First-principles data

Measurements on Pd (Fm-3m) find a volume of 14.75 Å³/atom (diffraction). According to optB88-vdW, cubic Pd (space group Fm3̄m) has a volume of 15.3 Å³ per atom.

At the LDA level, ζ′-Au₅Sn (under uniaxial strain of +1.5% in the [0001] direction) (remark: doubtful: the k-mesh, or the interpolation on it, may be too coarse) shows an energy relative to the unstrained cell of 2.031 meV/atom and a uniaxial stress, positive in tension of 2.497 GPa.

At the PBEsol level, CrRh2 (space group P63/mmc) (-1% biaxial strain in the (11-20) plane) shows a calculated band gap of 0.00 eV.

According to r2SCAN, InGaTe2 (space group P4/mmm) has a resistivity from phonons at 300 K (in the basal plane) of 27.95 μΩ cm, a resistivity from phonons at 300 K (along c) of 35.18 μΩ cm, an electron-phonon coupling constant λ of 0.933 and an electrons' mean free path at 300 K of 5.600 nm.

According to RS-DDH, monoclinic SrPbCdO₂ICl (space group Cm) has a calculated band gap of 4.33 eV.

At the MS-B86bl level, rhombohedral NiCrF₆ (space group R3̄) (remark: not the ground state) shows a calculated band gap of 0.00 eV.

At the HSE06 level, rhombohedral SnB₂TiS₆ (space group R3̄) (+1% biaxial (0001) strain at constant perpendicular cell length) (remark: without LO-TO splitting) shows a highest zone-center phonon of 818 cm⁻¹.

At the HSE06 level, tetragonal Pt₂Pd₃Li (space group P4/mmm) shows a density of states within about 0.4 eV of the Fermi level of 0.792 states/eV per atom.

At the r²SCAN+rVV10+SOC level, tetragonal FrCsAt₂ (space group P4/mmm) (-1.6% (001) biaxial strain) shows a volume of 50.3 Å³ per atom.

Experimentally, CoAl (Pm-3m) has a band gap of 0 eV (metallic, no gap). According to rSCAN, beta-CoAl has a calculated band gap of 0.00 eV.

At the r2SCAN level, rhombohedral InVO₂ (space group R3̄m) (+1.5% shear, axes [0001] and [11̄00]) shows a mean distance to the nearest neighbour of 2.088 Å, a shortest distance from O to its first shell of neighbours of 2.013 Å and a longest distance from O to its first shell of neighbours of 2.016 Å.

At the PBEsol level, NaIrSSe (space group R3m) shows an elastic constant C13 of 40.99 GPa, an elastic constant C33 of 77.34 GPa, an elastic constant C44 of 11.87 GPa, a Poisson's ratio (Hill average) of 0.333, a longitudinal speed of sound in a polycrystal of 3.807 km/s and a transverse speed of sound in a polycrystal of 1.905 km/s.

At the SevenNet-l3i5 (machine-learned potential) level, hexagonal CaIrAs (space group P6̄m2) shows a bulk modulus of 73 GPa.

According to HSE06, orthorhombic Rb₂PdS₂ (space group Immm) (at the lattice parameters of K₂PdS₂) has a calculated band gap of 2.32 eV.

At the HSE06+D3(BJ) level, trigonal TaPt₂S₃Se₃ (space group P3m1) shows a formation energy of -0.65 eV per atom.

According to rVV10, tetragonal Cu₂CrS₄ (space group I4̄2m) has an elastic constant C33 of 35.22 GPa, an elastic constant C44 of 11.35 GPa and a Poisson's ratio (Hill average) of 0.262.

At the optB88-vdW level, tetragonal Mg₂AuIn (space group P4/mmm) shows a volume of 20.3 Å³ per atom.

At the LAK level, trigonal GaBNP (space group P3m1) (-2.4% (0001) biaxial strain) shows a volume of 11.6 Å³ per atom.

At the HSE12s level, rhombohedral Zn₅S₃SeTe (space group R3m) (+1.5% (101̄0) biaxial strain) shows a calculated band gap of 1.01 eV.

At the r2SCAN level, rhombohedral CaCd₂ZnSe₄ (space group R3m) shows a lowest optical phonon at the zone centre (negative if imaginary) of 18.20 cm⁻¹.

According to PBEsol, orthorhombic NbAl (space group Cmcm) has a formation energy of -0.24 eV per atom.

At the HSE06 level, cubic Ti₃ZnC (space group Pm3̄m) (remark: without LO-TO splitting) shows a highest zone-center phonon of 733 cm⁻¹.

As measured, CdTe (P63mc) has a band gap of 1.47 eV (film, UV-Vis absorption). According to SCAN, wurtzite CdTe (under uniaxial strain of -1% in the [0001] direction) has a calculated band gap of 1.05 eV.

At the PBEsol level, BaSr2NiSi2O8 (space group P-3m1) (remark: doubtful) shows a hole mass (harmonic mean over directions) of 3.743 m_e.